Simulation summary

According to DFT-PBEsol, a sheet of W2Se3S (+2.4% biaxial strain in its plane) has a direction-averaged hole mass m$_{h}$ (harmonic mean) of 2.126 m₀. According to rev-vdW-DF2, Cr$_{2}$PCl (space group P4mm, No. 99) has a calculated density of 4.203 g/cm3, an avg. NN distance r$_{NN}$ of 2.336 Å, an a of 3.425 Å, a c lattice constant of 5.739 Å and an average Cr-site bond length (4 nearest neighbors) of 2.336 Å. According to rVV10, W2NbCN2 (space group Pm) has an enthalpy of formation of -0.4 eV per atom. At the PET-MAD-S 1.6 (machine-learned potential) level, HfSiC$_{2}$ (space group P3m1, No. 156) shows a C$_{44}$ of 35.44 GPa and a Poisson's ratio (Hill) of 0.313. At the DFT-r2SCAN level, ordered Hf$_{0.5}$Zr$_{0.5}$N (space group P4/mmm, No. 123) (uniaxially strained by +1% along [100]) shows a minimum optical phonon frequency ω$_{min}$ at the Γ point (imaginary modes negative) of 174.5 cm⁻¹. Experiment gives unstrained InGaO3 (P63/mmc) a volume of 11.42 Å³/atom (diffraction). At the DFT-PBEsol level, InGaO$_{3}$ (space group Cm, No. 8) (uniaxially strained by -1% along [010]) shows an average volume per atom of 12 Å^3/atom. According to DFT-PBEsol, RuCuAl$_{4}$ (space group P4/mmm, No. 123) (remark: doubtful: it includes the strain energy of another functional's geometry) has an enthalpy of formation of -0.3 eV per atom. According to PBE0@PBE, LaLuAl$_{2}$O$_{6}$ (space group R32, No. 155) ((0001)-plane biaxial strain: +3%, cell clamped out of plane) has a calculated minimum direct band gap of 7.059 eV. At the PET-OMat-S (machine-learned potential) level, CuBiOTe (space group P4/nmm, No. 129) (biaxial ε$_{∥}$ = +2%, (100) plane) shows an E$_{strain}$ of 4.963 meV/atom and a mean in-plane normal stress in the tension-positive convention of 1.894 GPa. At the HSE06@PBE level, HfZrO4 (space group Pmmn) shows a calculated minimum direct band gap of 6.218 eV. At the DFT-r2SCAN level, HfZr$_{2}$SiO$_{8}$ (space group Pm, No. 6) shows a calculated density of 6.231 g/cm3, an avg. NN distance r$_{NN}$ of 1.953 Å, an a of 4.662 Å, a unit-cell parameter b of 3.140 Å, a c lattice constant of 9.417 Å and a conventional unit-cell parameter β of 91.52 degrees. At the PW91 level, Nb4C2PS (space group P-6m2) shows a DOS within ~0.2 eV of E$_{F}$ of 0.428 states/eV per atom.